tetragonal MgZn3O4 in P-4m2
functional: QSGW
computed smallest direct gap: 4.547 eV
experimental value: MgZn3O4 (alloy, P63mc): band gap = 3.83 eV (film, optical absorption)